Simulation summary

AlN (F-43m), -2% uniaxial strain along [110] / r²SCAN / computed minimum direct band gap 4.817 eV [lab value: AlN (F-43m): smallest direct gap = 5.93 eV (film, spectroscopic ellipsometry)]
BaCa2P2 (P-3m1) / LDA / computed minimum direct band gap 1.385 eV